HSE06 run on Sr5Nb4O15 (P-3c1, no. 165) finished: calculated minimum direct band gap = 4.43 eV, calculated band gap with SOC = 4.39 eV; vs measured: optical gap = 4.04 eV (at an unstated temperature, from the onset of diffuse reflectance, on a powder), band gap = 4.04 eV (powder, diffuse reflectance onset)
HSE06 run on TlIBr (I4/mmm, no. 139) finished: calculated minimum direct band gap = 2.60 eV
HSE06 run on 2H delafossite CuAlO2 finished: calculated minimum direct band gap = 3.94 eV
HSE06 run on BaGa2As2 (P2/m, no. 10) finished: calculated minimum direct band gap = 0.50 eV
HSEsol run on BiScO4 (P2/c) finished: calculated minimum direct band gap = 2.92 eV, density = 7.21 g/cc, energy relative to competing phases = 32 meV/atom
HSE06 run on CuBe2GaTe4 (I-42m, no. 121) finished: calculated minimum direct band gap = 2.35 eV, density = 5.52 g/cc, energy relative to competing phases = 20 meV/atom
r2SCAN run on K2ZnGe2O6 (C222_1, no. 20) finished: calculated minimum direct band gap = 3.60 eV
HSE06 run on La2ReO5 (I4/m, no. 87) finished: calculated minimum direct band gap = 2.15 eV, calculated band gap with SOC = 1.99 eV
PBE0 run on CaZnF4 (I41/a) finished: calculated minimum direct band gap = 8.39 eV, density = 3.87 g/cc, energy relative to competing phases = 7 meV/atom
HSE06 run on TaNbO4 (C2/m, no. 12) finished: calculated minimum direct band gap = 1.47 eV, density = 6.93 g/cc
HSE06 run on Pr2O2S (P-3m1, no. 164) (remark: 4f levels left out) finished: calculated minimum direct band gap = 4.54 eV
r2SCAN+U run on Mg(IO3)2 (P21) finished: calculated minimum direct band gap = 4.12 eV
HSE06 run on ilmenite CdTiO3 (R-3) finished: calculated minimum direct band gap = 4.76 eV, calculated band gap with SOC = 4.66 eV; vs measured: CdTiO3 (R-3): band gap = 4.03 eV (film, 174.85 nm, UV-Vis transmission), band gap = 4.0 eV (film, 151.04 nm, UV-Vis transmission)
HSE06 run on Ta2Se9 (P-1, no. 2) finished: calculated minimum direct band gap = 1.27 eV
HSE06 run on YInO3 (P63cm) finished: calculated minimum direct band gap = 3.87 eV
HSE06 run on Y3O4Br (Cmcm, no. 63) finished: calculated minimum direct band gap = 5.78 eV, calculated band gap with SOC = 5.77 eV
HSE06 run on CsSi3As3 (Pbam, no. 55) finished: calculated minimum direct band gap = 1.89 eV
HSE06 run on BaGd2S4 (Pnma, no. 62) finished: calculated minimum direct band gap = 2.67 eV, calculated band gap with SOC = 2.65 eV
HSE06 run on Ag6MgS4 (P4_2/nmc, no. 137) finished: calculated minimum direct band gap = 1.41 eV, calculated band gap with SOC = 1.39 eV
HSE06 run on Sc4Al4O11 (P1, no. 1) finished: calculated minimum direct band gap = 2.73 eV
HSE06 run on BaBe2(BO3)2 (Fddd) finished: calculated minimum direct band gap = 7.51 eV
r2SCANh run on dolomite-type BaTi(BO3)2 finished: calculated minimum direct band gap = 3.91 eV, density = 4.20 g/cc, energy relative to competing phases = -6 meV/atom
HSE06 run on KCuZrSe3 (Cmcm, no. 63) finished: calculated minimum direct band gap = 1.01 eV; vs measured: band gap = 0.9 eV (powder, diffuse reflectance)
HSE06 run on GeVO4 (I4_1/amd, no. 141) finished: calculated minimum direct band gap = 2.47 eV
HSE06 run on LaWN3 (R3c) finished: calculated minimum direct band gap = 2.22 eV; vs measured: smallest direct gap = 2.2 eV (powder)
HSE06 run on GaAl4Sb5 (I-4, no. 82) finished: calculated minimum direct band gap = 1.92 eV; vs measured: Al0.8Ga0.2Sb (alloy, F-43m): band gap = 1.49 eV (300 K, cast ingot, p-type 8.6e17 to 2.8e18 cm-3, optical)
HSE06 run on Ag2SiTe2S (Cmc2_1, no. 36) finished: calculated minimum direct band gap = 1.63 eV, calculated band gap with SOC = 1.23 eV
HSE06 run on Sr2YNbO6 (P21/c) finished: calculated minimum direct band gap = 4.92 eV, calculated band gap with SOC = 4.89 eV; vs measured: band gap = 3.9 eV (powder, diffuse reflectance)
HSE06 run on Ba3Ga3NbSi2O14 (P321) finished: calculated minimum direct band gap = 5.36 eV, density = 5.02 g/cc, energy relative to competing phases = -12 meV/atom
r2SCAN+U run on Ga2UO6 (P-31m, no. 162) finished: calculated minimum direct band gap = 1.77 eV, calculated band gap with SOC = 1.48 eV
HSE06 run on Na2HgSnSe4 (I-4, no. 82) finished: calculated minimum direct band gap = 1.93 eV
HSE06 run on Sn4Te3S (Pmn2_1, no. 31) finished: calculated minimum direct band gap = 0.32 eV